Computed values

1. In5NP3As in Imm2: GGA-PBEsol (remark: without LO-TO splitting) top zone-centre optical mode 389 1/cm
2. Al2ZnGeO6 in R3: rigid-ion Morse (force field) (remark: without LO-TO splitting) top zone-centre optical mode 890 1/cm
3. In3BN3P in P3m1, ε_biax = -2% in the (11-20) plane: MACE-MPA-0 (machine-learned potential) (remark: without LO-TO splitting) top zone-centre optical mode 754 1/cm
4. In4GaP4Sb in Imm2, at 4.5 GPa: r2SCAN meta-GGA (remark: without LO-TO splitting) top zone-centre optical mode 354 1/cm
5. LaCu2Ga in R-3m: MACE-MPA-0 (machine-learned potential) (remark: without LO-TO splitting) top zone-centre optical mode 194 1/cm
6. Be2CdZnSe4 in Amm2: GGA-PBEsol (remark: without LO-TO splitting) top zone-centre optical mode 508 1/cm
7. scheelite-type BaWO4 in I41/a, +2% biaxial strain in the (001) plane: GGA-PBEsol (remark: without LO-TO splitting) top zone-centre optical mode 913 1/cm [lab value: unstrained BaWO4 (scheelite, I41/a): highest zone-centre phonon 926 cm⁻¹ (single crystal, 300 K, Raman scattering)]
8. β-CoGa: GGA-PBEsol (remark: without LO-TO splitting) top zone-centre optical mode 244 1/cm
9. In2S2Se in Cc: HISS+SOC (remark: without LO-TO splitting) top zone-centre optical mode 375 1/cm
10. AgSnGaF6 in P3, ε_biax = -1.5% in the (0001) plane: r2SCAN meta-GGA (remark: without LO-TO splitting) top zone-centre optical mode 536 1/cm
11. Y2SiTe in P4/mmm: HSEsol (remark: without LO-TO splitting) top zone-centre optical mode 242 1/cm
12. Al3Co2 in P-3m1: PET-OMat-S (machine-learned potential) (remark: without LO-TO splitting) top zone-centre optical mode 375 1/cm
13. Mg2Zn3Te5 in I-4m2, +1.5% strain along [110], no Poisson relaxation: GGA-PBEsol (remark: without LO-TO splitting) top zone-centre optical mode 294 1/cm
14. Al2TaAsO8 in Cmmm: HSE06 hybrid DFT (remark: without LO-TO splitting) top zone-centre optical mode 913 1/cm
15. SrCo3Ga2 in P6/mmm, lattice parameters set to SrIr3Ga2 values: r2SCAN meta-GGA (remark: doubtful; without LO-TO splitting) top zone-centre optical mode 230 1/cm
16. AuSnAs in R3m: r2SCAN meta-GGA (remark: without LO-TO splitting) top zone-centre optical mode 270 1/cm
17. Y3As2Bi in P-3m1: HSE06 hybrid DFT (remark: without LO-TO splitting) top zone-centre optical mode 208 1/cm
18. PbWO4 in I41/a, lattice parameters set to CaWO4 values: r2SCAN meta-GGA (remark: without LO-TO splitting) top zone-centre optical mode 943 1/cm [lab value: unstrained PbWO4 (scheelite, I41/a): highest zone-centre phonon 906 cm⁻¹ (300 K, Raman scattering)]
19. Bi3SbS3Te3 in Pm, ε_[010] = -1.6%, uniaxial: r²SCAN+D3(BJ) (remark: without LO-TO splitting) top zone-centre optical mode 239 1/cm
20. In4P2AsSb in P3m1: GFN1-xTB (tight binding) (remark: without LO-TO splitting) top zone-centre optical mode 335 1/cm
21. Mg2Hg2SSe3 in P3m1, ε_biax = -2% in the (10-10) plane: PET-OMAD-S (machine-learned potential) (remark: without LO-TO splitting) top zone-centre optical mode 343 1/cm
22. Pt7Sn in Fm-3m: GFN1-xTB (tight binding) (remark: without LO-TO splitting) top zone-centre optical mode 177 1/cm
23. MoAs in P4/nmm, lattice parameters set to MoSi values: DFT-LDA (remark: without LO-TO splitting) top zone-centre optical mode 312 1/cm
24. Al3AsSb2 in P3m1: GGA-PBEsol (remark: without LO-TO splitting) top zone-centre optical mode 353 1/cm